orthorhombic NaMgF3 [Pnma] was studied in revTPSS, where its volume equals 11.5 Å³ per atom. Experiment gives it a volume of 11.21 Å³/atom (200 K, diffraction).
cubic Ce3Pd3Bi4 [I-43d] was studied in vdW-DF3-opt2, where its volume equals 24.8 Å³ per atom.
Within MS2, hexagonal Cs3As [P63cm] is found to have a volume of 47.3 Å³ per atom. As measured, it has a volume of 46.77 Å³/atom (293 K, diffraction).
Within optB86b-vdW, beta-MgMoO4 is found to have a volume of 13.6 Å³ per atom. In the lab, it shows a volume of 13.23 Å³/atom (293 K, diffraction).
rhombohedral NaLuS2 [R-3m] was studied in MS2, where its volume equals 21.3 Å³ per atom. In experiments on NaLuS2 (R-3m), the volume is 21.49 Å³/atom (293 K, diffraction).
cubic CdSe [F-43m] was studied in SCAN, where its volume equals 28.6 Å³ per atom. Measurements on CdSe (P63mc) find a volume of 28.05 Å³/atom (diffraction).
orthorhombic CsSnI3 [Pnma] was studied in HSEsol (remark: it relaxed far from the starting structure), where its volume equals 45.2 Å³ per atom. As measured, it has a volume of 43.59 Å³/atom (300 K, diffraction).
B2 ScAg [Pm-3m] was studied in LAK, where its volume equals 21.1 Å³ per atom. In experiments on it, the volume is 19.86 Å³/atom (diffraction).
orthorhombic Pd2Al [Pnma] was studied in r²SCAN+rVV10, where its volume equals 14.2 Å³ per atom.
Within vdW-DF-cx, NbRh3 [Pm-3m] is found to have a volume of 14.3 Å³ per atom. When it is measured, the volume is 14.34 Å³/atom (diffraction).
Within MS2, orthorhombic BiPS4 [Ibca] is found to have a volume of 24.5 Å³ per atom. In the lab, BiPS4 (Ibca) shows a volume of 24.13 Å³/atom (diffraction).
RbOs2O6 beta-pyrochlore was studied in HSEsol, where its volume equals 14.1 Å³ per atom. Experiment gives it a volume of 14.37 Å³/atom (300 K, diffraction).
Within revPBE+D3, MnAl2O4 spinel [Fd-3m] (remark: D3 may have made this false) is found to have a volume of 9.9 Å³ per atom.
Within B3LYP, otavite (CdCO3) is found to have a volume of 11.9 Å³ per atom. Experimentally, it has a volume of 11.39 Å³/atom (diffraction).
Within BEEF-vdW, D022 TiAl3 is found to have a volume of 15.8 Å³ per atom.
Within DFT (PBEsol), β-Ti3Au is found to have a volume of 16.0 Å³ per atom. Experiment gives it a volume of 16.54 Å³/atom (diffraction).
Within vdW-DF2, paraelectric SbSI [Pnma] is found to have a volume of 35.1 Å³ per atom. In experiments on SbSI (Pnma), the volume is 29.73 Å³/atom (diffraction).
zincblende InAs was studied in PET-OMat (a learned potential that was trained on PBE), at its own relaxed structure and not DFT's, where its volume equals 29.7 Å³ per atom. Measurements on InAs (F-43m) find a volume of 27.79 Å³/atom (diffraction).
Within vdW-DF-cx, baryte (BaSO4) is found to have a volume of 14.3 Å³ per atom. When it is measured, the volume is 14.45 Å³/atom (diffraction).
C15b ZrNi5 was studied in vdW-DF2, where its volume equals 13.5 Å³ per atom.
Within HSE06 hybrid DFT, K2Te [Fm-3m] is found to have a volume of 45.7 Å³ per atom. In the lab, it shows a volume of 45.15 Å³/atom (diffraction).
Within PET-OMATPES (a learned potential that was trained on r²SCAN), at its own relaxed structure and not DFT's, CsCl-type TlCl is found to have a volume of 28.2 Å³ per atom. In experiments on TlCl (Pm-3m), the volume is 29.68 Å³/atom (diffraction).
defect chalcopyrite ZnGa2Se4 was studied in optB88-vdW, where its volume equals 24.6 Å³ per atom.
ferroelectric NaNO2 was studied in r²SCAN, at 300 K with vibrations, where its volume equals 13.5 Å³ per atom. In experiments on NaNO2 (Imm2), the volume is 13.92 Å³/atom (diffraction).